First-principles data

1. GaAl5P3As3 (Cm): PBE0@PBE theoretical smallest direct gap 2.906 eV
2. rhombohedral Al4C3: PBE+D3(BJ) theoretical smallest direct gap 1.957 eV
3. In2O3 (C2/m): PBEsol theoretical smallest direct gap 0.899 eV; vs experiment: In2O3 (Ia-3): band gap = 2.6 eV
4. Ga3PAs2 (P3m1, No. 156), +1.5% biaxial strain in the (0001) plane: HSE06@PBE (remark: doubtful: the k-mesh, or the interpolation on it, may be too coarse) theoretical smallest direct gap 1.030 eV
5. V2ZnO6 (C2, No. 5), +1.5% biaxial strain in the (001) plane: PBEsol theoretical smallest direct gap 2.580 eV; vs experiment: unstrained V2ZnO6 (C2/m): smallest direct gap = 2.6 eV (powder, diffuse reflectance)
6. NbTaLi2O6 (R-3, No. 148), -3.6% uniaxial strain along [0001]: GW (G0W0 from PBE) theoretical smallest direct gap 4.155 eV
7. Sn2CaPbO6 (P4/mmm, No. 123): optB86b-vdW theoretical smallest direct gap 1.643 eV
8. anatase (TiO2), +2% biaxial strain in the (001) plane, other dimensions held: LDA theoretical smallest direct gap 2.248 eV; vs experiment: unstrained TiO2 (anatase, I41/amd): smallest direct gap = 3.5 eV
9. Pd3Rb2Te4 (Fddd, No. 70): GLLB-SC theoretical smallest direct gap 1.069 eV
10. GeSc2SeTe3 (Imm2, No. 44), at 3 GPa: LDA (remark: doubtful: the gap is so narrow that the bands may be crossed or inverted) theoretical smallest direct gap 0.189 eV
11. GaBNAs (P-6m2), on the lattice of GaBNP: HSE03 theoretical smallest direct gap 0.291 eV
12. Sb2SeTe2, ultrathin sheet: PBEsol theoretical smallest direct gap 0.840 eV
13. Al2Se2ClBr (Pmm2, No. 25), +1.2% biaxial strain in the (001) plane: LDA theoretical smallest direct gap 1.382 eV
14. GeCO4 (P2, No. 3), on the lattice of SiCO4: HSE06@PBE theoretical smallest direct gap 6.189 eV
15. In5AlP6 (Pm), +1% biaxial strain in the (001) plane: HSE06@PBE theoretical smallest direct gap 1.351 eV
16. ZnNaHBr2 (Pmmm, No. 47): HSE06@PBE theoretical smallest direct gap 3.506 eV
17. YScO3 (R3c, No. 161), -0.75% uniaxial strain along [0001]: PBE0 theoretical smallest direct gap 6.901 eV
18. Ga2PCl (Pmn2_1, No. 31): HSE06@PBE theoretical smallest direct gap 0.930 eV
19. InSbSe2Te (R3m, No. 160), on the lattice of BiSbSe2Te: GW (G0W0 from PBE) theoretical smallest direct gap 1.248 eV
20. Zr2La2O7 pyrochlore: r²SCAN0 theoretical smallest direct gap 6.712 eV
21. rutile-type SiO2, at 5 GPa: r2SCAN theoretical smallest direct gap 6.773 eV; vs experiment: SiO2 (P42/mnm) at ambient pressure: optical gap = 8.75 eV (single crystal, 290 K, optical absorption threshold)
22. Cd5S4Se (R3m, No. 160): PBE0+D3(BJ) theoretical smallest direct gap 2.260 eV
23. In2RbCsBrCl5 (Imm2, No. 44): HSE06@PBE theoretical smallest direct gap 2.405 eV
24. Sr2OCl2 (Cmmm, No. 65): PBE theoretical smallest direct gap 3.829 eV
25. SnTiBa2O6 (P4/mmm, No. 123): HSE06 theoretical smallest direct gap 4.426 eV
26. Sr2H2ClBr (P4mm, No. 99): PBE+D2 theoretical smallest direct gap 3.856 eV
27. cubic AlN (F-43m, No. 216), +2.4% uniaxial strain along [111]: PW91 theoretical smallest direct gap 3.910 eV; vs experiment: AlN (F-43m): smallest direct gap = 5.93 eV (film, spectroscopic ellipsometry)
28. InF3 (Fm-3m): PBEsol theoretical smallest direct gap 1.446 eV; vs experiment: InF3 (R-3c): band gap = 8.2 eV
29. alpha-LiFeO2-type InLiO2, +2.4% biaxial strain in the (001) plane: SCAN theoretical smallest direct gap 2.974 eV
30. Y2InGaO6 (R3), at 8 GPa: PBE0@PBE theoretical smallest direct gap 5.567 eV
31. KBr (Pm-3m): GW (G0W0 from LDA) theoretical smallest direct gap 6.605 eV; vs experiment: KBr (Fm-3m): band gap = 7.4 eV
32. GaCl3, ultrathin sheet: r2SCAN theoretical smallest direct gap 4.565 eV